At the PBE level, the chromium cobalt telluride CrCoTe2 (P-3m1, no. 164) shows a net moment of 1.19 μB per atom.
At the r2SCAN level, the calcium vanadium oxide CaVO3 (Pm-3m, no. 221) (lattice parameters set to CaSnO3 values) shows a net moment of 0.20 μB per atom.
According to revTPSS, Fe5Ni intermetallic (P-3m1, no. 164) has a net moment of 2.32 μB per atom.
At the HSE06 level, the chromium vanadium oxide CrVO4 (Cmmm, no. 65) (input structure: Cmmm, No. 65) shows a net moment of 0.50 μB per atom.
At the WC level, a two-dimensional (2D) nanosheet of hafnium vanadium selenide Hf2VSe6 (in-plane εxx = εyy = +2.4%) shows a net moment of 0.13 μB per atom.
At the r2SCAN level, the gadolinium ruthenium germanide GdRu2Ge2 (I4/mmm, no. 139) (lattice parameters set to GdRu2Si2 values) shows a net moment of 1.44 μB per atom. Measurements on unstrained GdRu2Ge2 (I4/mmm) find a saturation moment per atom of 1.4 μB (in a saturating field, 2 K, vibrating-sample magnetometry).
According to PBE, the manganese aluminum telluride MnAl2Te4 (Fmm2, no. 42) (-2.4% isotropic strain within the (001) plane) has a net moment of 0.00 μB per atom.
At the PBEsol level, hexagonal BaVSe3 ((0001) biaxial strain, ε∥ = +2%, ε⊥ = 0) (remark: doubtful: the k-mesh, or the interpolation on it, may be too coarse) shows a net moment of 0.16 μB per atom.
According to optB86b-vdW, the molybdenum vanadium sulfide MoVS4 (P-3m1, no. 164) has a net moment of 0.12 μB per atom.
At the PBEsol level, MnZn intermetallic (Pm-3m, no. 221) ((110) biaxial strain, ε∥ = +2%, ε⊥ = 0) shows a net moment of 1.43 μB per atom.
According to LAK, the calcium cobalt oxide CaCoO3 (Pm-3m, no. 221) (remark: doubtful) has a net moment of 0.54 μB per atom.
At the PBEsol level, NiCO3 (R-3c, no. 167) (-0.5% isotropic strain within the (0001) plane) shows a net moment of 0.00 μB per atom.
At the SCAN level, a two-dimensional (2D) nanosheet of Mn2AsPS6 (in-plane εxx = εyy = +6%) shows a net moment of 0.80 μB per atom.
At the PBE level, cubic perovskite NdCoO3 (Pm-3m, no. 221) (remark: not the ground state) shows a net moment of 0.94 μB per atom.
According to PBE, ZnMnSeTe (R-3m, no. 166) (lattice parameters set to CdMnSeTe values) (remark: doubtful: it relaxed to a cell whose proportions differ from the given one's by over 8%) has a net moment of 1.22 μB per atom.
At the PBE+U level, the sodium beryllium cobalt fluoride NaBe3CoF9 (Cc, no. 9) shows a net moment of 0.21 μB per atom.